Computed values

We ran LAK on B1 magnesium oxide and found that its median ħω of optical transitions is 12.81 eV.

We ran HSE06 on hexagonal BaCuSb in P6<sub>3</sub>/mmc and found that its calculated lowest direct bandgap is 0.647 eV.

We ran PBEsol on the As<sub>O</sub> defect (next to 4 Sc) in monoclinic ScO<sub>2</sub> (scandium dioxide) in C2/m (1-in-16 replacement) and found that its net μ<sub>spin</sub> per cell is 1 Bohr magnetons and its max. atomic spin moment m<sub>s</sub> is 0.165 Bohr magnetons.

When the (001) surface of scheelite-type BaMoO4 in I41/a (12.6 Å film) is calculated with HISS, the calculated energy band gap is 6.4 eV. In experiments on bulk BaMoO4 (scheelite, I41/a), the optical gap is 4.47 eV (powder, ball-milled 30 min at 850 rpm, crystallite size 27 nm, UV-Vis absorption).

When orthorhombic TaWN<sub>2</sub> in Cmc2<sub>1</sub> is calculated with PET-MAD-S 1.6 (machine-learned potential), the cell volume per atom is 10 Å³ per atom.

We ran LDA on the V<sub>Ge</sub><sup>0</sup> defect (site 1 of 5) in monoclinic Zr<sub>4</sub>AlGe<sub>7</sub> in C2 (supercell size: 48 atoms, reference: pure elements) (remark: doubtful: it includes the strain energy of another functional's geometry) and found that its E<sub>f</sub> is 2.5 eV.

We ran HSE12s on rhombohedral TaTiV<sub>3</sub>W in R3m and found that its calculated energy band gap is 0.0 eV.

We ran mBEEF on the P<sub>Te</sub> defect (next to 2 Be and 2 Zn) in tetragonal BeZn<sub>3</sub>Te<sub>4</sub> in P-4m2 (1-in-16 replacement) (remark: doubtful: it includes the strain energy of another functional's geometry) and found that its substitution energy is 1.3 eV.

When a sheet of HfTa2TiSe8 in Cm (1 layer) is calculated with rVV10, the cleavage energy is 0.5 J m⁻².

We ran r2SCAN+D3(BJ)-ATM on monoclinic Mg<sub>2</sub>Zn<sub>3</sub>S<sub>4</sub>O in C2 and found that its conduction-band effective mass is 0.24 m_e.

We ran HSE06 on tetragonal Sr<sub>2</sub>Ir<sub>3</sub>PtGa<sub>4</sub> in P-4m2 and found that its density of states within about 0.4 eV of the Fermi energy is 0.294 states/eV per atom.

We ran HSE06+D3(BJ) on the V<sub>Te</sub><sup>0</sup> defect in rhombohedral TiTe<sub>2</sub> (titanium ditelluride) in R-3m (36-site supercell) and found that its density of states within about 0.4 eV of the Fermi energy is 0.366 states/eV per atom.

When monoclinic MnAu<sub>8</sub>Cu<sub>2</sub> in C2/m is calculated with BEEF-vdW, the magnetization M is 0.4 μB/atom.

We ran r2SCAN+SOC on a (100) slab of tetragonal TaVMo in P4/nmm (thickness t = 4.7 Å) and found that its work function φ is 3.7 eV.

When monoclinic Sr<sub>2</sub>Ga<sub>2</sub>Al in C2/m is calculated with PBEsol, the density of states within about 0.4 eV of the Fermi energy is 0.525 states/eV per atom.

We ran LDA (VWN) on a (100) slab of SrMgAg (~9 Å thick, indexed on the ordered crystal's axes) and found that its density of states within about 0.2 eV of the Fermi energy is 0.564 states/eV per atom.

We ran r2SCAN on a (100) slab of monoclinic KAgInCl<sub>6</sub> in C2 (thickness t = 6.9 Å) and found that its density of states within about 0.2 eV of the Fermi energy is 0.608 states/eV per atom.

We ran MACE-MPA-0+D3(BJ) (machine-learned potential) on a sheet of HfZrS3Se in C2/m (1 layer) and found that its cleavage energy is 0.4 J m⁻².

We ran r2SCAN on a (11-20) slab of rhombohedral Sc<sub>4</sub>PtAu<sub>2</sub>Zn in R-3m (thickness t = 4.7 Å) and found that its work function φ is 3.7 eV.

We ran PBEsol on a (110) slab of tetragonal MgRuGa in I4mm (thickness t = 13.5 Å) and found that its work function φ is 4.3 eV.

We ran r2SCAN+SOC on a (110) slab of cubic HfCu<sub>2</sub>In in Fm-3m (thickness t = 4.5 Å) and found that its work function φ is 4.2 eV.

When an ultrathin sheet of rhombohedral Ta<sub>2</sub>BSe<sub>2</sub> in R-3m (layer count 2) is calculated with r2SCAN, the density of states within about 0.2 eV of the Fermi energy is 0.306 states/eV per atom.

We ran PBEsol on tetragonal MnFe<sub>2</sub>MgN in P4/mmm and found that its elastic stiffness c13 is 117.5 GPa, its elastic stiffness c33 is 418.6 GPa, its elastic stiffness c44 is 108.2 GPa, its max. atomic spin moment m<sub>s</sub> is 1.324 Bohr magnetons, its Poisson's ratio (Hill) is 0.264 and its aggregate compressional wave velocity V<sub>P</sub> is 7.312 km/s.

When a (100) slab of famatinite-type In<sub>0.25</sub>Ga<sub>0.75</sub>N (thickness t = 9.3 Å) is calculated with HSE06, the calculated energy band gap is 1.5 eV. Measurements on In0.25Ga0.75N (alloy, wurtzite, P63mc) find a band gap of 2.71 eV (film, spectroscopic ellipsometry).